Within HSE06 hybrid DFT, InAlAs2 (P3m1) is found to have a calculated smallest direct gap of 1.135 eV. Nb<sub>2</sub>Co<sub>2</sub>GaBi intermetallic (#122) was studied in r2SCAN meta-GGA, where its C33 equals 292.2 GPa, its C44 equals 72.63 GPa, its VRH Poisson's ratio equals 0.283, its speed of sound (longitudinal, polycrystalline) equals 5.364 km s⁻¹, its S-wave velocity of the polycrystalline material equals 2.953 km s⁻¹ and its Θ<sub>D</sub> (elastic) equals 381.6 K. Within r2SCAN meta-GGA, Ni<sub>3</sub>Bi intermetallic (#139) is found to have a C13 of 139.4 GPa, a C33 of 184.6 GPa, a C44 of 37.82 GPa, a VRH Poisson's ratio of 0.394, a speed of sound (longitudinal, polycrystalline) of 4.164 km s⁻¹ and a S-wave velocity of the polycrystalline material of 1.741 km s⁻¹. Within r2SCAN meta-GGA, Ta<sub>3</sub>Ni<sub>4</sub> intermetallic (#139) is found to have a DOS near E<sub>F</sub> (about ±0.2 eV) of 0.455 states/eV per atom. Within DFT (PBEsol), Fe<sub>5</sub>CoPt<sub>4</sub> intermetallic (#65) (using the Fe<sub>5</sub>CoNi<sub>4</sub> cell parameters) is found to have a mean nearest-neighbour distance of 2.429 Å and an average of the 12 shortest interatomic distances from the Pt site of 2.494 Å. Within PBEsol+SOC, Ti<sub>2</sub>FeIrCo<sub>2</sub>Al<sub>2</sub> (#115) is found to have a DOS near E<sub>F</sub> (about ±0.2 eV) of 0.511 states/eV per atom, a largest local spin magnetic moment μ<sub>spin</sub> of 0.444 Bohr magnetons and a highest atom-resolved orbital moment m<sub>L</sub> in absolute value of 0.009 Bohr magnetons. the tin copper oxide SnCu<sub>3</sub>O<sub>4</sub> (#7) was studied in DFT (PBEsol), where its DOS near E<sub>F</sub> (about ±0.4 eV) equals 0.527 states/eV per atom, its spin polarization near E<sub>F</sub> equals -27.44 %, its largest local spin magnetic moment μ<sub>spin</sub> equals 0.323 Bohr magnetons and its energy per atom referenced to the I-42m atomic arrangement equals 0.967 meV per atom. MnAu6Ag2 (C2/m) (+1.2% biaxial strain in the (100) plane) was studied in r2SCAN meta-GGA, where its mean atomic volume equals 17 Å³/atom. Within r²SCAN+rVV10, the nickel telluride Ni<sub>3</sub>Te<sub>4</sub> (#166) is found to have an E<sub>form</sub> of -0.2 eV/atom. rock-salt BaS (Fm-3m) (+2.4% biaxial strain in the (111) plane, other dimensions held) was studied in r²SCAN0, where its calculated bandgap energy equals 4.0 eV. When unstrained BaS (NaCl type, Fm-3m) is measured, the band gap is 3.81 eV (single crystal, 2 K, indirect, X conduction band to Gamma valence band). Within N12, the vanadium tin selenide VSnSe<sub>4</sub> (#12) is found to have a magnetization M of 0.1 μ_B/atom. Within LAK, Bi<sub>2</sub>Ge<sub>3</sub>O<sub>9</sub> (#176) (-1.2% (11-20) biaxial strain) is found to have a calculated smallest direct gap of 3.782 eV. Within SevenNet-0 (machine-learned potential), Mn<sub>2</sub>Nb<sub>5</sub> intermetallic (#139) is found to have a bulk modulus B of 184 GPa. Within DFT (PBEsol), bct elemental tin (#139) is found to have a mean atomic volume of 26 Å³/atom. As measured, Sn (I4/mmm) has a volume of 29.51 Å³/atom (diffraction). Mg<sub>4</sub>Pt<sub>3</sub>In intermetallic (#123) was studied in DFT (PBEsol), where its DOS near E<sub>F</sub> (about ±0.2 eV) equals 0.296 states/eV per atom. Within HSE06 hybrid DFT, CsClF<sub>2</sub> (#166) (remark: doubtful: it relaxed to a cell whose proportions differ from the given one's by over 8%) is found to have a mean atomic volume of 31 Å³/atom.